Calculated properties

Within PBE, Ag2LiCl2Br in P3m1 is found to have an effective mass of electrons of 0.31 m_0.

Within PBEsol, Cd2ZrTiO6 in P4/mmm is found to have an atomic volume of 12.6 Å^3/atom.

cubic MoF6 was studied in rev-vdW-DF2, where its theoretical minimum direct energy gap equals 4.228 eV.

α-quartz SiO2 in P3221 (+3.6% biaxial strain in the (0001) plane) was studied in PET-OMat-S (machine-learned potential), where its atomic volume equals 14.1 Å^3/atom. Measurements on unstrained SiO2 (P3121) find a volume of 12.58 Å³/atom (diffraction).

MgZn2O3 in P21/m was studied in HSEsol, where its theoretical band-gap energy equals 3.35 eV. Experiment gives MgZn2O3 (alloy, P63mc) a band gap of 3.99 eV (film, optical transmission).

Within PBEsol, PbNb2O6 in R3 (+0.5% equibiaxial strain in (0001)) (remark: doubtful) is found to have an effective mass of electrons of 3.97 m_0.

Within MACE-MPA-0 (machine-learned potential), Mn2AlGa2 in Cmmm is found to have a formation energy of -0.13 eV/atom.

Within LDA, Cu2FeSnSe4 in I-42m (+0.5% biaxial strain in the (001) plane) is found to have a density of states N(E) averaged over approximately E_F ± 0.4 eV of 0.448 states/eV per atom and a maximum site-projected spin moment of 2.876 μ_B.

Pd in Fm-3m was studied in GFN1-xTB (tight binding), where its atomic volume equals 15.8 Å^3/atom. As measured, it has a volume of 14.75 Å³/atom (diffraction).

Y4Sc3InN8 in P2/m (uniaxial strain ∥ [001]: -2%) was studied in PBEsol, where its atomic volume equals 12.8 Å^3/atom.

Within SevenNet-0 (machine-learned potential), D03 Fe3Ga is found to have a lowest q = 0 optical phonon frequency ν_opt (minus sign if imaginary) of 137.8 cm^-1.

Within rev-vdW-DF2, NbMoSSe3 in P3m1 (-0.5% equibiaxial strain in (0001)) is found to have an atomic volume of 20.3 Å^3/atom.

Within PBE, Mo3Si in Fm-3m (on the lattice of Fe3Si) (remark: doubtful) is found to have a lowest q = 0 optical phonon frequency ν_opt (minus sign if imaginary) of 336.1 cm^-1.

Within r²SCAN, TaMo7 in C2/m is found to have an atomic volume of 15.9 Å^3/atom.

Within PBEsol, ScLuAl2O6 in R3 is found to have a theoretical band-gap energy of 4.54 eV.

Within SevenNet-l3i5 (machine-learned potential), RbC8 in P6/mmm (+2% uniaxial deformation along [0001], cell otherwise fixed) is found to have a strain energy of 0.532 meV atom⁻¹ and a uniaxial stress σ (positive in tension) of 0.582 GPa.